Simulation summary

Q: What does PBEsol give for Pb2TiSnO6 (space group Amm2)?
A: The enthalpy of formation is -1.91 eV/atom.

Q: What does PBEsol give for Mg₅S₄Se (space group #139) (remark: doubtful: it includes the strain energy of another functional's geometry)?
A: The enthalpy of formation is -1.44 eV/atom.

Q: What does Tersoff (force field) give for wurtzite BeO (space group P63mc) (+3% uniaxial strain along [11-20])?
A: The strain energy per atom is 8.954 meV per atom and the stress along the uniaxial loading direction (positive for tension) is 12.88 GPa.

Task: estimate the PBE+U result for Li₄NiSi₂O₇ (space group #9).
Answer: total magnetic moment per atom 0.14 μB/atom

Q: What does BLYP give for HfTa3O8 (space group Immm)?
A: The density of states within about 0.4 eV of the Fermi energy is 0.430 states/eV per atom.

Q: What does r2SCAN give for Zr₃O (space group #182)?
A: The density of states within about 0.2 eV of the Fermi energy is 0.630 states/eV per atom.

Q: What does PBEsol give for Zr₃Au₄ (space group #148)?
A: The atomic volume is 19.1 Å^3/atom.

Task: estimate the rSCAN result for RbCdSb (space group P4/nmm) (+2.4% biaxial strain in the (001) plane, other dimensions held).
Answer: average in-plane normal stress (+ tensile, − compressive) 1.193 GPa

Q: What does PBE give for PrAlSn (space group #109) (under biaxial strain of +1.5% in the (001) plane)?
A: The density of states within about 0.2 eV of the Fermi energy is 2.226 states/eV per atom, the spin polarization near the Fermi level is 83.70 %, the maximum site-projected spin moment is 2.151 Bohr magnetons, the strain energy per atom is 2.959 meV per atom and the average in-plane normal stress (+ tensile, − compressive) is 1.258 GPa.

Task: estimate the r2SCAN result for K₄CuFeF₈ (space group #123).
Answer: total magnetic moment per atom 0.36 μB/atom

Task: estimate the PET-OMat-S (machine-learned potential) result for potassium tetrabromoplatinate(II) (K₂PtBr₄) (space group #123) (under biaxial strain of +1.6% in the (001) plane) (remark: without LO-TO splitting).
Answer: highest optical phonon frequency at Γ 219 cm⁻¹
Measurements on unstrained K2PtBr4 (P4/mmm) find a highest zone-centre phonon of 232 cm⁻¹ (powder, far-infrared transmission).

Q: What does LDA (VWN) give for CoPd₂Ni (space group #8)?
A: The total magnetic moment per atom is 0.79 μB/atom.

Q: What does PBE give for GeSiN₂O (space group #8)?
A: The effective mass of electrons is 0.45 m_0.

Q: What does r2SCAN+rVV10 give for CsGeI3 (space group P4/mbm) (remark: doubtful: differences from other cells or methods may come from unequal k-meshes, smearings or other settings)?
A: The calculated E_gap is 0.60 eV.
When CsGeI3 (perovskite) is measured, the band gap is 1.6 eV.

Task: estimate the PBEsol result for Zn₂AgBiO₄ (space group #26) (under biaxial strain of +3% in the (001) plane).
Answer: atomic volume 14.0 Å^3/atom

Q: What does PBEsol give for Y3Au4 (space group R-3)?
A: The atomic volume is 21.7 Å^3/atom.

Task: estimate the PBEsol result for Mg₂ZrO₄ (space group #74).
Answer: length of lattice vector a 6.049 Å, lattice constant b 6.300 Å, cell parameter along the c axis 8.659 Å, density 4.103 g cm⁻³ and average nearest-neighbor distance 2.037 Å

Q: What does GW (G0W0@LDA) give for zinc-blende CdTe (space group F-43m)?
A: The calculated minimum vertical band gap is 1.179 eV.
In the lab, it shows a band gap of 1.5 eV (zinc blende).

Q: What does PET-OMAD-S (machine-learned potential) give for MgZnO₂ (space group #99) (uniaxial [001] strain of -0.75%)?
A: The strain energy per atom is 0.350 meV per atom and the stress along the uniaxial loading direction (positive for tension) is -1.552 GPa.

Q: What does MACE-MPA-0 (machine-learned potential) give for Ba₂SnAs₂ (space group #36)?
A: The enthalpy of formation is -0.89 eV/atom.

Task: estimate the PBE result for a 2D slab of TaAsCl (uniaxial strain ε_xx = +0.8%, x ∥ shortest lattice vector) (remark: doubtful: the cells may differ in a second way, such as a distortion that only some of them made, so their differences needn't come from the stated change; without LO-TO splitting).
Answer: highest optical phonon frequency at Γ 305 cm⁻¹

Task: estimate the r2SCAN+rVV10 result for Cr₂SbBr₂I (space group #25) (remark: doubtful: the k-mesh, or the interpolation on it, may be too coarse).
Answer: total magnetic moment per atom 1.10 μB/atom

Q: What does PBE+D3 give for L12 LaSn3 (space group Pm-3m)?
A: The compression modulus is 58 GPa.
Experiment gives it a bulk modulus of 51.5 GPa (295 K, from elastic constants of the neutron phonon dispersion).

Q: What does PET-MAD-S 1.6+D3(BJ) (machine-learned potential) give for BaZrSi3O9 (space group P-6c2) (-3% biaxial strain in the (0001) plane)?
A: The atomic volume is 13.7 Å^3/atom.